## rhodium oxide Rh2O3 (space group R-3c), (0001) facet, 6.9 Å thick film
optB88-vdW results
VBM depth below vacuum: 5.11 eV

## PdCd3 intermetallic (space group Pm-3m), iron dopant on a palladium site, site fraction 1/8
DFT-PBEsol results
remark: doubtful
total spin magnetic moment of the cell: 2.33 μ_B

## L12 Mg3Sn, (111) facet, 5.1 Å thick film
revPBE+D3(BJ) results
remark: doubtful: the k-mesh, or the interpolation on it, may be too coarse
DOS within ~0.2 eV of E_F: 0.545 states/eV per atom

## GeSSe, nanosheet
SCAN results
remark: doubtful
VBM depth below vacuum: 6.35 eV

## PtPdMg2 intermetallic (space group C2/m), (010) facet, 6.0 Å thick film
PET-MAD-S 1.6 (machine-learned potential) results
surface energy σ: 1.26 J m⁻²

## GeSb2S2Te2 (space group R3m), neutral Sb vacancy (site 1 of 2), 28-atom cell
rVV10 results
remark: doubtful
total spin magnetic moment of the cell: 0.225 μ_B
largest atomic spin magnetic moment: 0.035 μ_B

## Fe (space group Fm-3m), (111) surface, 11.8 Å film
WC results
remark: doubtful
work function φ: 5.29 eV
measured: Fe (Im-3m): work function = 4.81 eV ((111) face)

## Ga8S3Se5, neutral vacancy on the gallium sublattice (site 1 of 8) in a sheet, 32-atom cell, chemical potentials of the pure elements
r2SCAN+D3(BJ) results
remark: doubtful: it includes the strain energy of another functional's geometry
E_form: 2.95 eV

## molybdenum tungsten sulfide Mo3WS8, nanosheet
HSEsol results
remark: doubtful: it includes the strain energy of another functional's geometry
mixing energy relative to isostructural WS2 and MoS2 sheets: -1.516 meV per atom

## La2O7Zr2 pyrochlore
DFT-r2SCAN results
effective mass of electrons: 1.09 m_0

## Mn2Cu3 intermetallic (space group C2/m), (100) facet, 7.3 Å thick film
PET-OMat-S (machine-learned potential) results
surface energy σ: 1.78 J m⁻²

## Li4OS3 (space group P3m1)
DFT-PBE results
remark: doubtful: the cell and its end members may not have kept one structure
energy of mixing ΔE_mix (reference states: LiO and LiS, both in space group P63/mmc): 45.68 meV per atom

## HfSe2Te2Ti (space group P2/m), nanosheet, 1-layer
MACE-MPA-0 (machine-learned potential) results
remark: doubtful: it includes the strain energy of another functional's geometry
formation energy: -1.01 eV per atom

## CaPbI4 (space group P2/m)
DFT-HSE06 results
theoretical E_gap: 3.60 eV

## AlAsGaP (space group I212121), germanium dopant on an arsenic site, site fraction 1/8
DFT-HSE06 results
remark: doubtful
total spin magnetic moment of the cell: 1 μ_B

## As2Sb2SeTe5 (space group Pm)
PBE+D3(BJ) results
theoretical E_gap: 0.19 eV

## Co4Pd3 intermetallic, (100)-cut slab, film thickness ~10 Å, {211}-oriented with respect to the parent cubic axes
DFT (LDA) results
DOS within ~0.2 eV of E_F: 1.098 states/eV per atom
spin polarisation near the Fermi level: -70.38 %
largest atomic spin magnetic moment: 1.856 μ_B

## IrPtGeSi (space group P21/m), (010) surface, 7.2 Å film
DFT-PBEsol results
avg. NN distance r_NN: 2.374 Å
film thickness t from the outermost nuclear positions: 5.647 Å
minimum distance between any two atoms: 2.322 Å

## As2BGa (space group P-4m2)
MACE-MPA-0 (machine-learned potential) results
volume per atom: 18.5 Å³ per atom

## zinc tin antimonide ZnSnSb2, (110)-cut slab, ca. 9 Å thick, outermost antimony exchanged for arsenic
PBE+D3 results
theoretical lowest direct band-gap energy E_dir: 0.666 eV

## GeNiPtSi (space group P21/m)
DFT-r2SCAN results
volume per atom: 14.3 Å³ per atom

## Ge2SeSnTe2 (space group P3m1), (11-20) facet, 6.3 Å thick film
DFT-PBEsol results
remark: doubtful: it includes the strain energy of another functional's geometry
surface energy σ: 0.43 J m⁻²

## Ge2SSe, P substituting for S in a sheet, under -1.2% of biaxial strain in its plane, 25% P
DFT-PBE results
work function φ: 4.86 eV

## epsilon-InSe, nanosheet, 1-layer
HSEsol results
VBM depth below vacuum: 6.59 eV